## ScRhPtSn [I-4m2, tetragonal], (110) in-plane biaxial strain of +1.5%
PET-OMAD-S (machine-learned potential) results
energy relative to the unstrained structure: 6.474 meV/atom
mean in-plane stress σ∥ (positive = tensile): 4.149 GPa

## Y3NiCd2 [P-3m1, trigonal]
MACE-MPA-0 (machine-learned potential) results
ΔEf: -0.30 eV atom⁻¹

## CrPt9Au2 [P4/mmm]
r2SCAN results
remark: doubtful
ΔEf: -0.08 eV atom⁻¹

## NiAs-type AlAs [P63/mmc], +2% biaxial strain in the (0001) plane
AM05 results
mean atomic volume: 18.5 Å^3/atom
measured: unstrained AlAs (F-43m): volume = 22.67 Å³/atom (diffraction)

## W3S2Te4 [P3m1, trigonal]
rev-vdW-DF2 results
ΔEf: -0.27 eV atom⁻¹

## Sc5Co4Pb [P4/mmm, tetragonal]
PET-OMat-S (machine-learned potential) results
remark: without LO-TO splitting
maximum zone-center phonon frequency (no LO-TO splitting): 303 cm^-1

## C4MnNS5 [C2/c, monoclinic]
rVV10 results
hole effective mass mh* harmonically averaged over directions: 2.547 m0

## Ta5Mn4Ni [P4/mmm, tetragonal], at a pressure of 8 GPa
r2SCAN results
D(E) averaged from about 0.2 eV below to about 0.2 eV above EF: 0.551 states/eV per atom

## Ti2Fe3Co2 [Cm, monoclinic]
r2SCAN results
remark: doubtful
D(E) averaged from about 0.2 eV below to about 0.2 eV above EF: 0.568 states/eV per atom
DOS spin polarization near EF: -15.91 %
largest local spin magnetic moment μ_spin: 2.782 μB

## Pt5Pd2Zn [I4/mmm], +2.4% biaxial strain in the (100) plane
WC results
D(E) averaged from about 0.2 eV below to about 0.2 eV above EF: 1.024 states/eV per atom

## B6Sb [R-3m, rhombohedral]
PET-OMAD-S (machine-learned potential) results
mean atomic volume: 10.2 Å^3/atom

## UPt2P2 [P4/nmm]
r2SCAN results
ΔEf: -0.80 eV atom⁻¹

## Zn2SSe [I-42d]
AM05 results
mean atomic volume: 20.8 Å^3/atom

## Cd5HgS3Te3 [Cm], -1.6% biaxial strain in the (001) plane
HSE06 results
distance from Hg to its farthest first-shell neighbor: 2.778 Å
(001) out-of-plane strain: 1.754 %

## Ca3HfTiO7 [I4mm, tetragonal], at a pressure of 8 GPa
DD-PBE0 results
calculated minimum direct band gap: 4.092 eV

## Sc5PdSn4 [P4/mmm, tetragonal]
PBEsol+DMFT results
maximum PM-phase persistent d-shell moment: 0.000 μB
largest instantaneous d-shell moment m_inst: 0.745 μB
m*/m_band: 1.001